Calculated properties

When Lu (P63/mmc) is measured, the volume is 29.50 Å³/atom (diffraction). We ran PET-OMat-S (machine-learned potential) on lutetium (P6₃/mmc) and found that its atomic volume is 30 Å³/atom.

When Re (P63/mmc) is measured, the volume is 14.71 Å³/atom (diffraction). When hcp Re (P63/mmc) is calculated with DFT-LDA, the atomic volume is 14 Å³/atom.

Measurements on unstrained RuP2 (Pnnm) find a volume of 14.42 Å³/atom (diffraction). When marcasite ruthenium diphosphide (under uniaxial strain of +2% in the [100] direction) is calculated with MACE-MPA-0+D3(BJ) (machine-learned potential), the atomic volume is 14 Å³/atom.

We ran DFT (PBEsol) on ScGaN₂ (R-3m) and found that its atomic volume is 10 Å³/atom.

When GaAlN₂ (P3m1) is calculated with DFT (PBE), the atomic volume is 11 Å³/atom.

When L10 NiCu (P4/mmm) (-1% uniaxial strain along [110]) is calculated with PET-OMat-S (machine-learned potential), the atomic volume is 11 Å³/atom.

When Pd3GaBiS2 (R-3m) (-3% biaxial strain in the (10-10) plane) is calculated with DFT (PBE), the atomic volume is 19 Å³/atom.

In the lab, unstrained SiC (P63mc) shows a volume of 10.34 Å³/atom (diffraction). We ran DFT-LDA on wurtzite silicon carbide (under uniaxial strain of -1.5% in the [11-20] direction) and found that its atomic volume is 10 Å³/atom.

Measurements on InN (P63mc) find a volume of 15.39 Å³/atom (diffraction). When rock-salt InN (Fm-3m) is calculated with DFT (PBE), the atomic volume is 13 Å³/atom.

We ran DFT (PBEsol) on Cs₄MnNi₃F₁₂ (R-3m) and found that its atomic volume is 16 Å³/atom.

We ran PBE+D3(BJ) on AlBN₂ (P-3m1) and found that its atomic volume is 12 Å³/atom.

Experimentally, unstrained AsF5 (P63/mmc) has a volume of 15.42 Å³/atom (diffraction). When AsF5 (I4/m) (-0.5% biaxial strain in the (001) plane) is calculated with rev-vdW-DF2 (remark: doubtful), the atomic volume is 13 Å³/atom.

When SrLa (R-3m) is calculated with PET-MAD-S 1.6 (machine-learned potential), the atomic volume is 42 Å³/atom.

When HfGeSi₂O₈ (I-4m2) is calculated with SevenNet-l3i5 (machine-learned potential), the atomic volume is 10 Å³/atom.

When HfMo2TiO8 (P2/m) is calculated with DFT (PBEsol), the atomic volume is 11 Å³/atom.

We ran SevenNet-0 (machine-learned potential) on Al₄HfZrC₅ (R3m) and found that its atomic volume is 12 Å³/atom.

When unstrained Bi2O2Se (I4/mmm) is measured, the volume is 18.49 Å³/atom (diffraction). We ran RPBE on bismuth oxyselenide (I4/mmm) ((110) plane strained biaxially by +0.8%) and found that its atomic volume is 21 Å³/atom.

We ran revPBE on Ga₃AsSb₂ (P3m1) and found that its atomic volume is 29 Å³/atom.

When Sc₂InAlN₄ (P2/m) ((010) plane strained biaxially by -3%) is calculated with PET-OMAD-S (machine-learned potential), the atomic volume is 10 Å³/atom.

We ran PW91 on KSrI₃ (P4/mbm) and found that its atomic volume is 50 Å³/atom.

When zinc tin nitride (P-6m2) is calculated with PBE+D3(BJ), the atomic volume is 15 Å³/atom.

We ran DFT (PBE) on BaCu (P6₃/mmc) and found that its atomic volume is 36 Å³/atom.

When Sr2N (R-3m) is calculated with DFT (PBE), the atomic volume is 30 Å³/atom.

When W₄S₃Se₅ (P3m1) ((0001) plane strained biaxially by -1%) is calculated with PBE+D3(BJ), the atomic volume is 19 Å³/atom.

We ran DFT (PBEsol) on GeAs₂S₂Te₂ (Cm) (external pressure of 6 GPa) and found that its atomic volume is 22 Å³/atom.

When Y3AlO6 (R-3) is calculated with DFT-LDA, the atomic volume is 13 Å³/atom.

When CoW (Pmma) is calculated with RPBE, the atomic volume is 13 Å³/atom.

Experimentally, CuCl (P63mc) has a volume of 21.25 Å³/atom (diffraction). We ran PBEsol+U on wurtzite cuprous chloride (P6₃mc) and found that its atomic volume is 19 Å³/atom.

When In₂AlAsSb₂ (P3m1) is calculated with DFT (PBEsol), the atomic volume is 31 Å³/atom.

We ran r2SCAN meta-GGA on ZnGe₃O₇ (C2) and found that its atomic volume is 11 Å³/atom.

When In₂GeSiO₇ (Cm) (under uniaxial strain of -1.5% in the [100] direction) is calculated with SevenNet-l3i5+D3(BJ) (machine-learned potential), the atomic volume is 13 Å³/atom.

We ran PET-MAD-S 1.6 (machine-learned potential) on CdMg₄S₅ (R3m) and found that its atomic volume is 23 Å³/atom.